First-principles data

With HSE06, we obtain for Ti4NiAg in P4/mmm (+2% biaxial strain in the (110) plane) a volume per atom of 16.1 Å3/atom.
Calculations on AlAu₆ in R3̄, rhombohedral (under 20 GPa) with EAM (force field) yield a volume per atom of 15.3 Å3/atom.
With PBEsol, we obtain for YGa6As7 in R3m a volume per atom of 24.0 Å3/atom.
Calculations on Al₂Mg₆Sr in P4/mmm, tetragonal with vdW-DF-cx yield a volume per atom of 24.5 Å3/atom.
Calculations on AlMg₂Si₂ in Immm, orthorhombic (uniaxially strained by +0.8% along [010]) with PBEsol yield a volume per atom of 18.0 Å3/atom.
Calculations on In₃HfTi₁₂ in Imm2, orthorhombic (under 6 GPa) with r2SCAN yield a volume per atom of 17.4 Å3/atom.
With MACE-MPA-0+D3(BJ) (machine-learned potential), we obtain for SrBi2O4 in C2/m (-1% biaxial strain in the (100) plane) a volume per atom of 18.1 Å3/atom.
Calculations on Ru₃Zr₃Ge₂Si in P6̄2m, hexagonal with PBEsol yield a volume per atom of 15.9 Å3/atom.
With r2SCANh, we obtain for NaLi2LuP2 in P-3m1 a volume per atom of 17.1 Å3/atom.
With LDA, we obtain for ZrRuSi in Imm2 a volume per atom of 15.9 Å3/atom. In experiments on ZrRuSi (P-62m), the volume is 15.78 Å³/atom (diffraction).
Calculations on ScAgSeS in R3m, rhombohedral with r2SCAN yield a volume per atom of 20.7 Å3/atom.
Calculations on AlZn₂Ti₅ in I4/mmm, tetragonal with BEEF-vdW yield a volume per atom of 16.2 Å3/atom.